Simulation summary

crystal  space group  case  method  remark  result  expt.
BaAl3  Cmcm, orthorhombic  spin-orbit: if heavy  r2SCAN with the coupling to phonons  -  γ (r2SCAN, with SOC correction if any) 4.79 mJ/(mol K²)  -
Ca3YCu4O8  I4/mmm, tetragonal  -  DFT-r2SCAN  -  largest local moment 0.23 μB; saturation magnetic polarisation J_s 0.00 T; absolute DOS spin polarization at E_F 0.00 %; energy change from FM to the most stable non-FM ordering -7 meV per magnetic atom  -
KY2S3  P-3m1, trigonal  -  r2SCAN, for the best-conducting or the mean polarisation  -  photon energy at which the imaginary part of the interband dielectric function reaches 1 (highest-conductivity polarization or polarization average) 1.42 eV; lowest plasmon excitation energy (polarization-averaged or polarized along the best-conducting direction) 1.37 eV  -
SrMg2N2  P-3m1, trigonal  -  DFT-HSE06  -  computed minimum direct band gap 2.95 eV; crystal density 3.83 g/cm^3  -
PbS3  P2_1/m, monoclinic  -  DFT-HSE06  -  computed electronic band gap 0.44 eV  -
K12WO6  R-3, rhombohedral  -  DFT-r2SCAN  -  lowest of the three principal plasma energies 1.81 eV; second-highest principal plasma energy divided by the highest 1; fraction of incident solar radiation absorbed by a flat surface 56 %; luminous transmittance in daylight (10 nm film) 92 %; negative of the ratio of the real to the imaginary part of the permittivity at 633 nm 0.91; reflectance at 633 nm 43 %  -
CuBeAlO3  P3m1, trigonal  -  DFT-HSE06  -  computed minimum direct band gap 3.89 eV  -
LaO(O2)  Cmcm, orthorhombic  -  DFT-HSE06  -  computed minimum direct band gap 1.46 eV  -
CsRbZrTe3  P2_1/c, monoclinic  (20-1)-oriented surface  DFT-r2SCAN  perhaps lowered by a distortion  γ_surf 0.25 J m⁻²  -
Zr3BeB5  P-6m2, hexagonal  spin-orbit: if heavy  DFT-r2SCAN  -  electrical resistivity of a square nanowire 8 nm wide at room temperature (r2SCAN, with any SOC correction) 21.8 μΩ-cm  -
Ti3MoC4  Cmmm, orthorhombic  spin-orbit: if heavy  r2SCAN with the coupling to phonons  -  γ (r2SCAN, with SOC correction if any) 12.26 mJ/(mol K²)  -
NaV2Te4  C2/m, monoclinic  (40-1)-oriented surface  DFT-PBEsol  -  γ_surf 0.30 J m⁻²  -
CuIn2AlO5  P-6m2, hexagonal  -  DFT-r2SCAN  -  shear modulus 55 GPa; Young modulus 149 GPa  -
K3BaMn6Ga2As8  P-3m1, trigonal  double counting: fixed, bands: r2scan, kelvin: 600  r2SCAN+DMFT at 600 K with a fixed double counting, paramagnetic, with an assumed rate for phonons  -  dc resistivity ρ at T = 600 K (DMFT) 1281 μΩ-cm; paramagnetic-state thermoelectric power at 600 K from dynamical mean-field theory 65 uV/K  -
Zn3Be2S5  C2, monoclinic  (30-1)-oriented surface  DFT-r2SCAN  -  ionization potential (IP) 6.51 eV  -
SrCrO4  P21/c  (100) surface, no spin  DFT-r2SCAN  -  γ_surf 0.38 J m⁻²  -
TlCuO  I4/m, tetragonal  -  phonons at Γ and the response to a field (r2SCAN+U)  -  AMSET input static dielectric constant ε_0 11.5; effective energy of the polar optical phonons 20 meV  -
Nb2Cu  P4/nmm, tetragonal  -  DFT-r2SCAN  -  heat of formation 0.05 eV per atom  -
CoMoTe4  P3m1, trigonal  -  r2SCAN+rVV10  -  compression modulus 48 GPa  -
Mg2AlSbN4  Pmn2_1, orthorhombic  (110)-oriented surface  DFT-r2SCAN  -  γ_surf 1.59 J m⁻²  -
Sn3Ge  P2/c  -  DFT-r2SCAN  -  crystal density 5.39 g/cm^3; formation energy with respect to competing phases 48 meV per atom  -
Li2Si3O7  Cmc2_1, orthorhombic  -  DFT-r2SCAN  -  total magnetic moment per atom 0.00 Bohr magnetons per atom  -
LiSrSb  Pnma, orthorhombic  -  r2SCAN+rVV10  -  computed electronic band gap 1.00 eV  -
Ca2TiNbO6  P2_1/c, monoclinic  -  r2SCAN+rVV10  -  heat of formation -3.33 eV per atom  -
Na2Mg2N  R-3m, rhombohedral  -  DFT-r2SCAN  -  heat of formation -0.31 eV per atom  -
rutile SnO2  P42/mnm  -  DFT-HSE06  -  integrated molar absorption coefficient of the strongest IR line at the HSE06 level 875 km/mol per formula unit; total IR intensity per unit volume (HSE06) 63.36 km/mol per Å³; fraction of the total IR intensity in the strongest line (HSE06) 38 %; highest Γ-point phonon frequency without LO–TO splitting (HSE06) 775 cm⁻¹  highest zone-centre phonon 779.5 cm⁻¹ (rutile, powder, 80 K, Raman spectroscopy)
Ag3Sn2Si3P6  I-43m, cubic  temperature: 300  Boltzmann equation in r2SCAN  -  r2SCAN BTE mode-averaged phonon linewidth normalized by frequency at room temperature 2.26 %  -
GaV(BO3)2  R-3, rhombohedral  temperature: 300  Boltzmann equation in r2SCAN  without scattering by spins  mean phonon thermal conductivity at room temperature calculated with the r2SCAN functional 18.3 W/(m·K); lowest directional κ_L at room temperature (r2SCAN, phonon BTE) 17.36 W/(m·K); max-to-min anisotropy ratio of the phonon thermal conductivity at room temperature from r²SCAN BTE calculations 1.08  -
MgFeTi4O10  Amm2  -  r2SCAN+U, Reuss's bound at 300 K  -  Reuss bound on the bulk modulus at room temperature calculated with r²SCAN+U 173.4 GPa  -
HfP2O7  P-1, triclinic  -  DFT-HSE06  -  computed minimum direct band gap 7.39 eV; computed SOC-corrected band gap 7.28 eV  -
pyrochlore Bi2Ir2O7  -  -  DFT-r2SCAN  -  total magnetic moment per atom 0.00 Bohr magnetons per atom  -
InAlS2  I4/mcm, tetragonal  -  DFT-HSE06  -  limited density-of-states mass m_d for electrons with the HSE06 hybrid functional 0.23 mₑ  -